Compound	Symmetry	Case	Method	Result	experiment
Ti2NbN3	#71	(010) surface, 4.3-Å-thick slab	PBE	near-Fermi-level density of states (DOS, window half-width ≈ 0.2 eV) 0.593 states/eV per atom	-
rock-salt sodium chloride	#225	(110) surface, 4.0-Å-thick slab	r2SCAN	electron affinity (EA) 1.58 eV	NaCl (Fm-3m): electron affinity = 0.8 eV (published photoelectric threshold minus luminescence-excitation gap)
Ta2Nb2C3	#160	(11-20) surface, 7.8-Å-thick slab	r2SCAN	vacuum work function 3.82 eV	-
PtIrPd2Ge2Si2	#6	-	PW91	cell volume per atom 15.9 Å³/atom	-